crystal & space group & functional & result & lab value \\
\hline
Zn$_2$SnGeP$_4$ & I$\bar{4}$ & PBEsol & calculated density 4.411 g/cm3; average nearest-neighbor distance ⟨d$_{NN}$⟩ 2.367 Å; lattice parameter a 5.524 Å; lattice constant c 11.01 Å; mean nearest-neighbour (NN) distance of tin for a coordination number of 4 2.506 Å; mean nearest-neighbour (NN) distance of germanium for a coordination number of 4 2.342 Å & - \\
GaAl3Sb4 & Amm2 & r²SCAN & calculated density 4.504 g/cm3; average nearest-neighbor distance ⟨d$_{NN}$⟩ 2.669 Å; lattice parameter a 4.365 Å; b-axis length 8.730 Å; lattice constant c 12.34 Å; mean nearest-neighbour (NN) distance of antimony for a coordination number of 4 2.673 Å & - \\
YScGa$_2$N$_4$ & P2/m & LDA & calculated density 6.325 g/cm3; average nearest-neighbor distance ⟨d$_{NN}$⟩ 2.170 Å; lattice parameter a 5.291 Å; b-axis length 3.170 Å; lattice constant c 5.492 Å; β (conventional cell) 110.2 degrees & - \\
CuSbS$_2$ & Pnma & PBEsol & calculated density 5.178 g/cm3; average nearest-neighbor distance ⟨d$_{NN}$⟩ 2.318 Å; lattice parameter a 6.012 Å; b-axis length 3.764 Å; lattice constant c 14.14 Å; mean nearest-neighbour (NN) distance of antimony for a coordination number of 3 2.552 Å & density 4.95 g/cm³ (chalcostibite, natural mineral), a = 6.021, b = 3.802, c = 14.501 Å (orthorhombic chalcostibite, powder XRD, on the paper's own axes) \\
α-AlF3 & R-3c & PBE & calculated density 3.000 g/cm3; average nearest-neighbor distance ⟨d$_{NN}$⟩ 1.822 Å; lattice parameter a 5.053 Å; lattice constant c 12.61 Å; mean nearest-neighbour (NN) distance of aluminum for a coordination number of 6 1.822 Å & density 3.07 g/cm³ (288 to 298 K), a = 4.925, c = 12.448 Å (VF3 type) \\
CaCdC$_2$O$_6$ & R$\bar{3}$ & PBEsol & calculated density 3.823 g/cm3; average nearest-neighbor distance ⟨d$_{NN}$⟩ 1.500 Å; lattice parameter a 4.986 Å; lattice constant c 16.49 Å; mean nearest-neighbour (NN) distance of calcium for a coordination number of 6 2.342 Å; mean nearest-neighbour (NN) distance of cadmium for a coordination number of 6 2.305 Å & - \\
Mg$_2$Zn$_2$SnSiO$_8$ & Imm2 & r²SCAN & calculated density 5.126 g/cm3; average nearest-neighbor distance ⟨d$_{NN}$⟩ 1.870 Å; lattice parameter a 5.891 Å; b-axis length 5.959 Å; lattice constant c 8.383 Å; mean nearest-neighbour (NN) distance of magnesium for a coordination number of 6 2.090 Å & - \\
Ga$_3$Sc$_2$AlP$_6$ & P31m & PBEsol & calculated density 3.213 g/cm3; average nearest-neighbor distance ⟨d$_{NN}$⟩ 2.389 Å; lattice parameter a 6.853 Å; lattice constant c 6.506 Å; mean nearest-neighbour (NN) distance of phosphorus for a coordination number of 4 2.430 Å & - \\